First-principles data

We ran DFT (r2SCAN) on Al2MgGeN4 (space group Pmn21, No. 31) and found that its volume is 11.0 Å³/atom.
When TaMgB4 (space group P6/mmm, No. 191) is calculated with DFT (r2SCAN), the volume is 9.3 Å³/atom.
When Ca3MgSe4 (space group P4/mmm) is calculated with r2SCAN+rVV10, the volume is 24.5 Å³/atom.
When Sc6WO12 (space group R-3) is calculated with hybrid DFT (HSE06), the volume is 11.3 Å³/atom. When it is measured, the volume is 11.66 Å³/atom (diffraction).
When SrBi2O4 (space group C2/m) is calculated with r2SCAN+rVV10, the volume is 17.8 Å³/atom.
When Zr2Sc3N4 (space group R-3m, No. 166) is calculated with DFT (r2SCAN), the volume is 13.2 Å³/atom.
When W2BaO6 (space group C2/m, No. 12) is calculated with hybrid DFT (HSE06), the volume is 15.1 Å³/atom.
We ran DFT (r2SCAN) on Ca2Ga2S5 (space group Pbca) and found that its volume is 21.9 Å³/atom.
We ran DFT (r2SCAN) on CrNaSe2 (space group R-3m, No. 166) and found that its volume is 20.7 Å³/atom. Experiment gives it a volume of 20.34 Å³/atom (4 K, diffraction).
When SnHgS3 (space group Cmc21, No. 36) is calculated with HSE06+D3, the volume is 21.9 Å³/atom.
We ran DFT (r2SCAN) on PdCaBN (space group P4/nmm, No. 129) and found that its volume is 13.5 Å³/atom.
We ran r2SCAN+rVV10 on La5SbTe3I (space group I4mm, No. 107) and found that its volume is 33.9 Å³/atom.